chalcopyrite BeSiN2 [I-42d] | r2SCAN+rVV10 | cell volume per atom: 8.3 A^3/atom [experiment: BeSiN2 (Pna21): volume = 8.36 Å³/atom (diffraction)]
monoclinic Cr$_3$Te$_4$ | DFT (PBE) | cell volume per atom: 24.8 A^3/atom